Task: estimate the optB86b-vdW result for TlI-type SnS.
Answer: computed band gap 0.30 eV
As measured, SnS (orthorhombic (GeS-type, Pnma)) has a band gap of 1.16 eV (single crystal, 20 K, x-polarised optical absorption).

Q: What does hybrid DFT (HSE06) give for Cs2CuHCl6 (C2/m, No. 12)?
A: The computed band gap is 1.68 eV.

Task: estimate the r2SCAN+rVV10 result for Hg2MoO4 (P2/c).
Answer: computed band gap 2.21 eV

Q: What does hybrid DFT (HSE06) give for CaBeB2O5 (I-4, No. 82)?
A: The computed band gap is 5.86 eV.

Q: What does r2SCAN+rVV10 give for Rb2Au3Te3 (P-62m)?
A: The computed band gap is 0.00 eV.

Q: What does hybrid DFT (HSE06) give for NaOH·H2O (Pc, No. 7)?
A: The computed band gap is 6.09 eV.

Task: estimate the hybrid DFT (HSE06) result for Na2Al4O7 (P-31m, No. 162).
Answer: computed band gap 5.75 eV

Q: What does G0W0 with spin-orbit coupling give for RhTe6Cl3 (R-3c, No. 167)?
A: The computed band gap is 1.53 eV.

Q: What does hybrid DFT (HSE06) give for (ClO2)SbF6 (Cmm2, No. 35)?
A: The computed band gap is 4.26 eV.

Q: What does hybrid DFT (HSE06) give for GeTe3I2 (P-3m1, No. 164)?
A: The computed band gap is 1.12 eV.

Q: What does hybrid DFT (HSE06) give for Y2WSiO8 (I-4, No. 82)?
A: The computed band gap is 4.51 eV.

Q: What does hybrid DFT (HSE06) give for OsSbAs (Pmn21, No. 31)?
A: The computed band gap is 1.08 eV.